DFT results

| compound | space group | system | theory | remark | result | lab value |
|---|---|---|---|---|---|---|
| C₅Ti₄W | I4/m | - | r²SCAN | - | theoretical density 7.15 g/cc; atomisation energy per atom 7.32 eV per atom; DOS at the Fermi level 0.259 per eV per atom | - |
| Mg₂P₂Sr | P3̄m1 | (0001) slab | r²SCAN | - | surface energy σ 0.78 J m⁻² | - |
| Al₂S₅SiTe₂Tl₄ | P1̄ | - | r2SCAN+rVV10 | - | net magnetic moment μ 0.00 μB per atom | - |
| discandium trisulfide | R3̄m | element: S | r2SCAN+D4 | - | energy to create one sulfur vacancy on a crystal facet 4.23 eV | - |
| Al₂SiTi | I4̄m2 | (112) slab | the study of adsorption in BEEF-vdW (on RPBE's structures) | - | σ_BEEF-vdW(ΔE_ads(H)) 0.09 eV; σ_BEEF-vdW(ΔE_ads(N)) 0.39 eV; BEEF-vdW ensemble uncertainty in the adsorption energy difference between H and N 0.32 eV | - |
| CaMg₄Se₅ | I4/m | - | r2SCAN+rVV10 | - | average volume per atom 21.4 Å3/atom | - |
| B₂N₈Zn₉ | P2₁3 | (100) slab | r²SCAN | perhaps lowered by a distortion | surface energy σ 1.10 J m⁻² | - |
| HgCdGeS4 | I-4 | - | HSE06+D3 | - | calculated lowest direct bandgap 2.47 eV; calculated band gap including spin-orbit coupling 2.44 eV; theoretical density 5.39 g/cc; energy above the convex hull of competing phases 2 meV per atom | - |
| BLuO₅Si | P2₁/c | - | HSE06 | - | calculated band-gap energy 6.99 eV | - |
| Ga₂MgTe₄ | Pc | - | r2SCAN+rVV10 | - | K0 31 GPa | - |
| tristrontium tellurate | Pa3̄ | - | PBEsol | - | average volume per atom 15.2 Å3/atom | Sr3TeO6 (P-1): volume = 14.36 Å³/atom (296 K, diffraction) |
| BaO₁₁P₂Ta₂ | R32 | - | r²SCAN | - | formation energy from the elements -2.96 eV per atom | - |